DFT results

We ran GGA-PBE on GeSi₆ in No. 160 (sheared by +4.5% between the [112̄0] and [11̄00] axes) and found that its strain-induced change in total energy is 8.475 meV atom⁻¹ and its stress in shear is 2.892 GPa.
We ran GGA-PBEsol on a two-dimensional structure of LaLuGeI₂ and found that its lattice parameter along the a axis is 4.260 Å, its average distance from each atom to its closest neighbor is 3.009 Å, its vertical height h between the lowest and highest atoms is 7.153 Å, its distance from germanium to the closest atom in its first coordination shell is 2.857 Å and its first-shell Ge bond distance (max.) is 2.986 Å.
We ran r²SCAN on SrNbAsS₆ in No. 149 (remark: doubtful: it includes the strain energy of another functional's geometry) and found that its formation energy is -0.85 eV atom⁻¹.
When HfSiC₂ in No. 186 is calculated with r²SCAN, the lattice parameter along the a axis is 3.360 Å, the cell parameter along the c axis is 10.73 Å, the calculated density is 7.303 g/cm^3 and the average distance from each atom to its closest neighbor is 1.947 Å.
We ran GGA-PBE on PtNi₅ in No. 47 and found that its V/N is 11.8 Å³ per atom.
When NbRuCoAl in No. 99 (-1% uniaxial deformation along [001]) is calculated with SevenNet-0 (machine-learned potential) (remark: doubtful: it relaxed to a cell whose proportions differ from the given one's by over 8%), the V/N is 13.9 Å³ per atom.
We ran revTPSS on Ag₂TaNbO₆ in No. 146 (under biaxial strain of +3% in the (0001) plane) and found that its calculated direct gap Eg,dir is 2.024 eV.
We ran r2SCAN+D3(BJ) on Ga2TeSe in P-6m2 (remark: doubtful: it includes the strain energy of another functional's geometry) and found that its formation energy is -0.52 eV atom⁻¹.
When CaRu₂PAs in No. 107 is calculated with MACE-MPA-0 (machine-learned potential), the lowest optical phonon frequency at Γ (imaginary shown as negative) is 118.0 cm⁻¹.
We ran PBE+U on CoGa₂O₄ in No. 227 and found that its formation energy is -2.02 eV atom⁻¹.
When InGaSbAs3 in P3m1 (on the lattice of InGaAlAs3) is calculated with GGA-PBE, the DOS near EF (about ±0.2 eV) is 0.477 states/eV per atom.
We ran GGA-PBEsol on TiZrO₄ in No. 31 and found that its calculated band gap Eg is 2.18 eV. When TiZrO4 (alloy, Pbcn) is measured, the band gap is 3.65 eV (diffuse reflectance at room temperature).
We ran GGA-PBE on Cd₃STe₂ in No. 8 (under biaxial strain of +2.4% in the (001) plane) (remark: doubtful: the gap is so narrow that the bands may be inverted) and found that its electron effective mass m* is 0.05 m₀.
When InCuOTe in No. 25 (under an applied pressure of 1 GPa) is calculated with GGA-PBEsol, the DOS near EF (about ±0.2 eV) is 0.305 states/eV per atom and the mean Fermi velocity ⟨vF⟩ is 4.158 10⁵ m/s.
We ran revTPSS on SrSb2Ta2O9 in I4/mmm (at 4 GPa) and found that its calculated band gap Eg is 2.07 eV.
We ran optB88-vdW on BaSr₂Sn₃O₉ in No. 123 (+1.6% uniaxial deformation along [110]) and found that its calculated band gap Eg is 1.07 eV.
When zinc-blende BP in No. 216 is calculated with WC, the bulk modulus K is 170 GPa. In the lab, BP (F-43m) shows a bulk modulus of 165 GPa (cubic).
When Hf3ZrN4 in Cmmm is calculated with PET-OMat-S (machine-learned potential), the formation energy is -1.81 eV atom⁻¹.
We ran GGA-PBE on KLaTiNbO₆ in No. 216 (under an applied pressure of 2.5 GPa) and found that its DOS near EF (about ±0.2 eV) is 0.211 states/eV per atom.
We ran GGA-PBEsol on CSi7 in Pm (-4.5% uniaxial strain along [100], other dimensions held) and found that its calculated band gap Eg is 0.00 eV.
We ran MACE-MPA-0 (machine-learned potential) on MgCoGe2N4 in Cm (remark: without LO-TO splitting) and found that its highest-frequency Γ mode without LO–TO splitting is 785 cm⁻¹.
We ran GGA-PBE on ZrSi₇C₄Ge₄ in No. 156 and found that its calculated band gap Eg is 0.00 eV.
When NiCo₂Ge₂ in No. 156 is calculated with MACE-MPA-0 (machine-learned potential), the V/N is 13.0 Å³ per atom.
We ran PBE+D3(BJ) on Bi₂TeSe in No. 156 ((0001)-plane biaxial strain: +2.25%, cell clamped out of plane) and found that its strain-induced change in total energy is 9.166 meV atom⁻¹ and its average in-plane normal stress (+ tensile, − compressive) is 2.127 GPa.